- MoNaLiSe4 in I-4: GGA-PBEsol average volume per atom 31.0 A^3/atom
- Ga2ZnPt2 in P-3m1: MACE-MPA-0 (machine-learned potential) average volume per atom 16.7 A^3/atom
- RuNi8 in I4/mmm: MACE-MPA-0 (machine-learned potential) average volume per atom 11.3 A^3/atom
- Ga2Al3InN6 in Cm, +3% biaxial strain in the (001) plane: GGA-PBEsol average volume per atom 12.0 A^3/atom
- Pt5Os in Cmmm: PET-OMat-S (machine-learned potential) average volume per atom 15.4 A^3/atom
- Al3NPAs in Imm2, +1% uniaxial strain along [010]: vdW-DF-C09 average volume per atom 17.5 A^3/atom
- Li4Se3S in P3m1: PBE0 average volume per atom 18.6 A^3/atom
- Ga2Mg4BaSi in P4/mmm: HSE average volume per atom 24.1 A^3/atom
- CdMgO2 in R3m, at 8 GPa: r2SCAN+D3(BJ) average volume per atom 12.9 A^3/atom
- In2AlMg in I-4m2, -1.5% biaxial strain in the (001) plane: LAK average volume per atom 22.3 A^3/atom
- Ca4SeS2Te in Pmmm: PET-MAD-S 1.6 (machine-learned potential) average volume per atom 26.3 A^3/atom
- Ga2CdZr in P4/mmm: GGA-PBEsol average volume per atom 17.8 A^3/atom
- Ti3VC2Ge2 in P3m1: r2SCAN+rVV10 average volume per atom 12.8 A^3/atom
- SnTiCu2O6 in Pmm2: HSE06+D3(BJ) (remark: not the ground state) average volume per atom 11.6 A^3/atom
- Zn2Cd3Te5 in R3m, -1.5% uniaxial strain along [11-20]: r²SCAN average volume per atom 32.3 A^3/atom
- Ni6VTa in Cmmm: BEEF-vdW average volume per atom 12.0 A^3/atom
- WSnS4 in R3m: r2SCAN+rVV10 average volume per atom 20.3 A^3/atom
- PbSiGe2 in C2/m, +1% uniaxial strain along [010]: GGA-PBEsol average volume per atom 26.1 A^3/atom
- SrBa5S2Se4 in C2/m: GGA-PBEsol average volume per atom 33.1 A^3/atom
- tetragonal Pt2Si, -1.2% biaxial strain in the (100) plane: r²SCAN average volume per atom 15.3 A^3/atom; vs experimental value: unstrained Pt2Si (I4/mmm): volume 15.49 Å³/atom (diffraction)
- BaAgAuTe2 in Cmme: r²SCAN average volume per atom 30.6 A^3/atom
- TaCa2RbO5 in Immm: GGA-PBEsol average volume per atom 14.4 A^3/atom
- BeHgGe2As4 in I-42m: HSE average volume per atom 22.3 A^3/atom
- RbCsTe in F-43m: HSE average volume per atom 56.3 A^3/atom
- Hf2S3Se in Pm: HSE06+D3 average volume per atom 23.5 A^3/atom
- Pt2TaS3Se3 in Cm: HSE06+D3(BJ) average volume per atom 19.1 A^3/atom
- AuCaRbS2 in Cmme: HSE average volume per atom 30.7 A^3/atom
- Ga2In2AsP2Sb in P2, -2% biaxial strain in the (100) plane: r²SCAN average volume per atom 25.1 A^3/atom
- Ga3InNP2As in Pmm2, +3% biaxial strain in the (001) plane: LDA average volume per atom 19.5 A^3/atom
- Si2S3 in R-3m: rev-vdW-DF2 average volume per atom 17.4 A^3/atom
- ε-SnCu3 in Pmmn, -3.6% biaxial strain in the (010) plane: GGA-PBEsol average volume per atom 13.5 A^3/atom; vs experimental value: unstrained SnCu3 (Pmmn): volume 14.05 Å³/atom (diffraction)
- chalcopyrite MgSiAs2 in I-42d: PBEsol0 average volume per atom 22.9 A^3/atom